First-principles data

CdI2-type magnesium dibromide
functional: LDA
Voigt–Reuss–Hill shear modulus: 14.13 GPa
Hill Young's modulus EH: 35.63 GPa
elastic constant C11: 65.11 GPa
elastic constant C12: 18.13 GPa
elastic constant C13: 10.91 GPa

HfWN in Cm
functional: PET-MAD-S 1.6 (machine-learned potential)
Voigt–Reuss–Hill shear modulus: 117.9 GPa
Hill Young's modulus EH: 308.1 GPa
Poisson's ratio (Voigt–Reuss–Hill average): 0.306
speed of sound (longitudinal, polycrystalline): 5.213 km s⁻¹
transverse sound velocity vt of the polycrystalline aggregate: 2.756 km s⁻¹
θD from the mean sound velocity: 386.0 K

RhNiAl2 in P4/mmm
functional: MACE-MPA-0 (machine-learned potential)
Voigt–Reuss–Hill shear modulus: 86.66 GPa
Hill Young's modulus EH: 224.4 GPa
elastic constant C11: 263.8 GPa
elastic constant C12: 142.8 GPa
elastic constant C13: 140.0 GPa
elastic constant C33: 265.0 GPa

lutetium sesquioxide (Lu2O3) in P-4m2
functional: GGA-PBEsol
Voigt–Reuss–Hill shear modulus: 48.44 GPa
Hill Young's modulus EH: 128.7 GPa
elastic constant C11: 205.8 GPa
elastic constant C12: 125.6 GPa
elastic constant C13: 58.05 GPa
measured: Lu2O3 (Ia-3): Young's modulus 178 GPa (ceramic); Lu2O3 (Mn2O3 type, Ia-3): shear modulus 69.31 GPa (polycrystal, 293 K, 96% dense, resonance)

BiSb7 in R3m
functional: GGA-PBE
Voigt–Reuss–Hill shear modulus: 20.32 GPa
Hill Young's modulus EH: 50.74 GPa
elastic constant C11: 82.97 GPa
elastic constant C12: 23.52 GPa
elastic constant C13: 21.01 GPa
elastic constant C33: 34.41 GPa

hexagonal-diamond germanium
functional: GGA-PBE
Voigt–Reuss–Hill shear modulus: 43.72 GPa
Hill Young's modulus EH: 105.3 GPa
elastic constant C11: 122.3 GPa
elastic constant C12: 31.21 GPa
elastic constant C13: 21.40 GPa
elastic constant C33: 140.8 GPa
measured: Ge (Fd-3m): shear modulus 54.8 GPa, Young's modulus 133 GPa (single crystal, 298 K, whisker, along its axis)

K2NaYF6 double perovskite
functional: GGA-PBE
Voigt–Reuss–Hill shear modulus: 18.42 GPa
Hill Young's modulus EH: 47.08 GPa
elastic constant C11: 71.86 GPa
elastic constant C12: 17.08 GPa
elastic constant C44: 14.05 GPa

scandium(III) nitride (ScN) in P6_3/mmc, starting prototype: NiAs
functional: GGA-PBE
Voigt–Reuss–Hill shear modulus: 121.0 GPa
Hill Young's modulus EH: 298.2 GPa
relative energy (rocksalt phase = 0): 336.6 meV per atom
Poisson's ratio (Voigt–Reuss–Hill average): 0.232
speed of sound (longitudinal, polycrystalline): 9.161 km s⁻¹
transverse sound velocity vt of the polycrystalline aggregate: 5.413 km s⁻¹

CdMnTi2O6 in R3
functional: SevenNet-0 (machine-learned potential)
Voigt–Reuss–Hill shear modulus: 45.87 GPa
Hill Young's modulus EH: 124.7 GPa
elastic constant C11: 253.7 GPa
elastic constant C12: 136.8 GPa
elastic constant C13: 95.47 GPa
elastic constant C33: 192.6 GPa

wurtzite indium mononitride
functional: GGA-PBE
remark: doubtful
Voigt–Reuss–Hill shear modulus: 51.61 GPa
Hill Young's modulus EH: 135.7 GPa
elastic constant C11: 197.6 GPa
elastic constant C12: 94.96 GPa
elastic constant C13: 76.36 GPa
elastic constant C33: 206.2 GPa
measured: C12 104 GPa (298 K); InN (P63mc): C11 225 GPa (film, grazing-incidence inelastic x-ray scattering), C13 108 GPa (film, grazing-incidence inelastic x-ray scattering), C33 265 GPa (film, grazing-incidence inelastic x-ray scattering)

YPbPSe in P4/mmm, same cell size and shape as YPbPS
functional: MACE-MPA-0 (machine-learned potential)
Voigt–Reuss–Hill shear modulus: 34.38 GPa
Hill Young's modulus EH: 90.05 GPa
elastic constant C11: 119.9 GPa
elastic constant C12: 82.55 GPa
elastic constant C13: 31.74 GPa
elastic constant C33: 178.4 GPa

InB2AlN4 in P-4m2
functional: r²SCAN
Voigt–Reuss–Hill shear modulus: 144.3 GPa
Hill Young's modulus EH: 362.4 GPa
elastic constant C11: 485.1 GPa
elastic constant C12: 63.27 GPa
elastic constant C13: 165.2 GPa

YGa2AlN4 in P2/m
functional: PET-OMAD-S (machine-learned potential)
Voigt–Reuss–Hill shear modulus: 99.13 GPa
Hill Young's modulus EH: 252.8 GPa
Poisson's ratio (Voigt–Reuss–Hill average): 0.275
speed of sound (longitudinal, polycrystalline): 7.196 km s⁻¹
transverse sound velocity vt of the polycrystalline aggregate: 4.008 km s⁻¹
θD from the mean sound velocity: 607.3 K

InGe in F-43m
functional: SevenNet-0 (machine-learned potential)
Voigt–Reuss–Hill shear modulus: 12.31 GPa
Hill Young's modulus EH: 33.67 GPa
elastic constant C11: 52.75 GPa
elastic constant C12: 37.13 GPa
elastic constant C44: 16.71 GPa

B2 RuHf
functional: PET-MAD-S 1.6 (machine-learned potential)
Voigt–Reuss–Hill shear modulus: 85.97 GPa
Hill Young's modulus EH: 217.0 GPa
elastic constant C11: 322.3 GPa
elastic constant C12: 67.01 GPa
elastic constant C44: 65.66 GPa
Poisson's ratio (Voigt–Reuss–Hill average): 0.262

wurtzite gallium mononitride
functional: LDA
Voigt–Reuss–Hill shear modulus: 113.2 GPa
Hill Young's modulus EH: 286.4 GPa
elastic constant C11: 366.5 GPa
elastic constant C12: 138.4 GPa
elastic constant C13: 101.0 GPa
measured: shear modulus 123 GPa (isotropic average of measured elastic constants), Young's modulus 295 GPa (nanoindentation), C11 390 GPa (wurtzite), C12 145 GPa (single crystal, 300 K), C13 106 GPa (wurtzite, single crystal, bulk)

MoWO5 in Amm2
functional: PET-OMAD-S (machine-learned potential)
Voigt–Reuss–Hill shear modulus: 75.99 GPa
Hill Young's modulus EH: 205.2 GPa
largest normal-mode wavenumber at the simulation cell's Brillouin-zone center: 777.2 1/cm
Poisson's ratio (Voigt–Reuss–Hill average): 0.350
speed of sound (longitudinal, polycrystalline): 7.115 km s⁻¹
transverse sound velocity vt of the polycrystalline aggregate: 3.417 km s⁻¹

AgScO2 in P3m1
functional: MACE-MPA-0 (machine-learned potential)
remark: doubtful: the cell is unstable against strain in DFT
Voigt–Reuss–Hill shear modulus: 13.25 GPa
Hill Young's modulus EH: 37.50 GPa
elastic constant C11: 114.4 GPa
elastic constant C12: 78.48 GPa
elastic constant C13: 54.70 GPa
elastic constant C33: 82.84 GPa

Fe3Pd5 in Pm
functional: EAM (force field)
Voigt–Reuss–Hill shear modulus: 54.16 GPa
Hill Young's modulus EH: 147.4 GPa
Poisson's ratio (Voigt–Reuss–Hill average): 0.360
speed of sound (longitudinal, polycrystalline): 4.840 km s⁻¹
transverse sound velocity vt of the polycrystalline aggregate: 2.260 km s⁻¹
θD from the mean sound velocity: 316.6 K

Zn6Bi3As in R-3m
functional: PET-MAD-S 1.6 (machine-learned potential)
Voigt–Reuss–Hill shear modulus: 6.53 GPa
Hill Young's modulus EH: 18.76 GPa
elastic constant C11: 55.12 GPa
elastic constant C12: 44.28 GPa
elastic constant C13: 41.95 GPa
elastic constant C33: 74.61 GPa

stishovite (silicon(IV) oxide) in P4_2/mnm, at 5 gigapascals
functional: r²SCAN
Voigt–Reuss–Hill shear modulus: 234.0 GPa
Hill Young's modulus EH: 569.3 GPa
elastic constant C11: 482.6 GPa
elastic constant C12: 237.3 GPa
elastic constant C13: 207.9 GPa
measured: SiO2 (stishovite (rutile structure), P42/mnm) at ambient pressure: C11 453 GPa (298 K), C12 211 GPa (298 K), C13 203 GPa (298 K); SiO2 (stishovite, P42/mnm) at ambient pressure: shear modulus 220 GPa, Young's modulus 536.2 GPa

HfGeN2 in C2/m
functional: PET-MAD-S 1.6 (machine-learned potential)
Voigt–Reuss–Hill shear modulus: 81.00 GPa
Hill Young's modulus EH: 198.1 GPa
Poisson's ratio (Voigt–Reuss–Hill average): 0.223
speed of sound (longitudinal, polycrystalline): 5.115 km s⁻¹
transverse sound velocity vt of the polycrystalline aggregate: 3.054 km s⁻¹
θD from the mean sound velocity: 424.3 K

ordered Cd0.5Hg0.5S in P-4m2
functional: PET-OMat-S (machine-learned potential)
Voigt–Reuss–Hill shear modulus: 17.11 GPa
Hill Young's modulus EH: 46.16 GPa
elastic constant C11: 79.92 GPa
elastic constant C12: 28.48 GPa
elastic constant C13: 44.59 GPa
elastic constant C33: 63.36 GPa

cubic trisodium antimonide
functional: GGA-PBEsol
Voigt–Reuss–Hill shear modulus: 11.60 GPa
Hill Young's modulus EH: 29.72 GPa
elastic constant C11: 26.61 GPa
elastic constant C12: 20.58 GPa
elastic constant C44: 25.96 GPa